Computed values

Compound  Symmetry  Case  Functional  Remark  Result  expt.
cubic CsPbBr3  Pm-3m  +1% uniaxial strain along [110], other dimensions held  r2SCAN  -  hole effective mass (harmonic mean over directions) 0.183 m0; strain energy 0.339 meV per atom; uniaxial stress (+ tensile, − compressive) 0.325 GPa  unstrained CsPbBr3 (Pnma): hole mass 0.24 m_e (single crystal, angle-resolved photoelectron spectroscopy)
ScSi2  Fm-3m  -  sX-LDA  -  calculated band gap 0.0 eV  -
K2ZnCoH6  P-3m1  -  HSE06  -  volume per atom 13 Å³/atom  -
Y8Fe2InGa5  I4/mmm  -  r2SCAN+rVV10  -  volume per atom 23 Å³/atom  -
Zr2Hf4TaMoGe4  I4mm  -  HSE06  -  N(E) within ~0.4 eV of EF 0.536 states/eV per atom  -
In4GeSb2Te  I-42m  -  r2SCAN  doubtful: the gap is so narrow that the bands may be crossed or inverted  calculated band gap 0.1 eV  -
Fe2Si  P-62m  at a pressure of 3 GPa  MACE-MPA-0 (machine-learned potential)  doubtful: it relaxed to a cell whose proportions differ from the given one's by over 8%  volume per atom 11 Å³/atom  -
InGeS3  C2/m  -  evGW0@r2SCAN  -  calculated lowest direct band-gap energy E_dir 2.365 eV  -
C16H10ZnN4S4  C2  (010)-plane biaxial strain: +1%  r2SCAN+D3(BJ)-ATM  -  calculated band gap 2.9 eV  -
LaMnNP  P4/nmm  -1.5% biaxial strain in the (001) plane  LDA  -  N(E) within ~0.2 eV of EF 0.581 states/eV per atom; spin polarisation near the Fermi level 6.90 %; maximum atom-resolved spin moment 0.441 μ_B  -
Si2S3Se  P1  chemically ordered, P1  HSE06+D3  -  volume per atom 27 Å³/atom  -
half-Heusler TiPdGe  -  -  LDA  -  calculated lowest direct band-gap energy E_dir 1.471 eV  -
AgLi2IrH6  P-3m1  +0.5% biaxial strain in the (0001) plane  HSEsol  -  calculated band gap 3.0 eV  -
Mn4C3O  R-3m  -  MACE-MPA-0 (machine-learned potential)  -  polycrystalline shear modulus in the Voigt-Reuss-Hill approximation 63.21 GPa; Hill Young's modulus EH 155.4 GPa; single-crystal elastic constant C11 195.4 GPa; single-crystal elastic constant C12 67.11 GPa; single-crystal elastic constant C13 34.10 GPa; single-crystal elastic constant C33 201.8 GPa  -
Na2Nb2SeS5  Cm  -  r2SCAN  -  avg. NN distance at the Na site (2 neighbors) 2.625 Å  -
La2TaNbO8  C2  (100)-plane biaxial strain: +0.8%  PBEsol  -  calculated lowest direct band-gap energy E_dir 3.891 eV  -